First-principles data

Sr2ScBiO6 [I4/m] | r2SCAN meta-GGA | V/N: 14 A^3/atom
ZnAl2SeS3 [Cm, no. 8] | r2SCAN meta-GGA | V/N: 22 A^3/atom
VB3 [R-3m, no. 166] | PET-OMat-S (machine-learned potential) | V/N: 8 A^3/atom
ilmenite nickel(II) titanate, uniaxially strained by +4.5% along [1-100] | GGA-PBEsol (remark: not the ground state) | V/N: 10 A^3/atom; vs observed: unstrained NiTiO3 (R-3): volume = 10.08 Å³/atom (diffraction)
BaLi2Se2 [I4/mmm, no. 139] | PET-OMAD-S (machine-learned potential) | V/N: 22 A^3/atom
Ga2Al3N5 [I4/mmm, no. 139], at 6 GPa | r2SCAN meta-GGA | V/N: 9 A^3/atom
Cd3ZnS2Se2 [R3m, no. 160] | MS-PBEl | V/N: 26 A^3/atom
GePtO4 [I41md, no. 109] | r²SCAN-L | V/N: 10 A^3/atom
MgYAu2 [P4/mmm, no. 123] | HSE06 hybrid DFT | V/N: 21 A^3/atom
AuGeAs2 [C2/m, no. 12], +3% biaxial strain parallel to (100) | HSE06 hybrid DFT | V/N: 21 A^3/atom
Heusler MnCo2Si, +0.5% biaxial strain parallel to (001) | PET-OMat-S (machine-learned potential) | V/N: 11 A^3/atom; vs observed: unstrained MnCo2Si (Fm-3m): volume = 11.09 Å³/atom (diffraction)
Mg2Cd2Se3Te [Pm, no. 6] | SG4 | V/N: 29 A^3/atom